BiKSSe [R3m] / optB86b-vdW / computed band gap: 1.33 eV
Mo<sub>2</sub>V<sub>3</sub> [R-3m], -0.75% [0001] uniaxial strain / DFT (PBEsol) / volume: 13.8 Å³/atom
arsenopyrite iron arsenic sulfide, at p = 3 GPa / PET-OMAD-S (machine-learned potential) (remark: without LO-TO splitting) / top optical phonon: 474 cm-1
Nb3In [Cmmm] / DFT (PBEsol) / energy of formation: 0.02 eV/atom
C11b PdTi<sub>2</sub> / vdW-DF3-opt2 / computed band gap: 0.00 eV
Al<sub>3</sub>In<sub>3</sub>N<sub>2</sub>Sb<sub>4</sub> [P3m1] / DFT (LDA) / volume: 24.2 Å³/atom
ZrTiCu4In2 [P4/mmm] / hybrid DFT (HSE06) / lowest optical phonon at the zone centre (negative if imaginary): 64.91 cm⁻¹
Cu3VS3Te [R3m] / MS2 (remark: doubtful: it includes the strain energy of another functional's geometry) / energy of formation: -0.46 eV/atom
B<sub>4</sub>PNSb<sub>2</sub> [R3m] / DFT (PBEsol) / lowest optical phonon at the zone centre (negative if imaginary): -200.7 cm⁻¹
V<sub>2</sub>Cu<sub>4</sub>RbCsS<sub>8</sub> [Pm] / optPBE-vdW / volume: 24.0 Å³/atom
Cd4MgZnSe5Te [Cm] / PET-OMat-S (machine-learned potential) / volume: 29.4 Å³/atom
KSbTe<sub>2</sub> [R-3m] / rSCAN / volume: 35.8 Å³/atom
CsAcF4 [P4/mmm], +2% uniaxial strain along [001] / DFT (r2SCAN) / static permittivity: 7.5
TiAl3-type Pt<sub>3</sub>V / DFT (r2SCAN) / volume: 14.7 Å³/atom; vs expt.: volume 14.36 Å³/atom (diffraction)
Al5N2As3 [R3m] / DFT (PBEsol) / volume: 17.3 Å³/atom
Sn2SSeTe2 [P3m1] / DFT (LDA) / energy of formation: -0.21 eV/atom